L11 AgPt in R3̄m, no. 166 | EAM (force field) | cell volume per atom: 15.3 Å3/atom
ordered Sn₀.₅Ge₀.₄Si₀.₁ in R3m, no. 160 | AM05 | cell volume per atom: 29.1 Å3/atom
GeHfO₈TiZr in I4̄, no. 82, +2% (001) biaxial strain | GGA-PBE | cell volume per atom: 11.0 Å3/atom
AlO₄P in I4̄, no. 82 | PET-OMat-S (machine-learned potential) | cell volume per atom: 16.1 Å3/atom; vs lab value: AlO4P (P3221): volume = 12.88 Å³/atom (298 K, diffraction)
akimotoite (MgO₃Si) in R3̄, no. 148 | PET-OMat-S (machine-learned potential) | cell volume per atom: 9.1 Å3/atom; vs lab value: volume = 8.75 Å³/atom (diffraction)
ordered InSe₀.₅S₀.₅ in P6̄m2, no. 187, -2% (0001) biaxial strain | r2SCAN+rVV10 | cell volume per atom: 27.3 Å3/atom
hexagonal diamond Si | spline MEAM (force field) | cell volume per atom: 20.1 Å3/atom; vs lab value: Si (Fd-3m): volume = 20.02 Å³/atom (diffraction)
GaInS₃ in P6₃/mmc, no. 194 | r²SCAN | cell volume per atom: 21.2 Å3/atom
rutile-type O₂W | DFT-LDA | cell volume per atom: 10.8 Å3/atom; vs lab value: O2W (P21/c): volume = 11.09 Å³/atom (diffraction)
IP₂S₄Sc in P4/mmm, no. 123, at 4.5 GPa | AM05 | cell volume per atom: 22.5 Å3/atom
MgZn2O3 in P3m1, +1.5% biaxial strain in the (0001) plane | PBE+D3(BJ) | cell volume per atom: 12.2 Å3/atom
PtPdSi2 in Pmn21, +2.4% uniaxial strain along [100] | GGA-PBEsol | cell volume per atom: 14.8 Å3/atom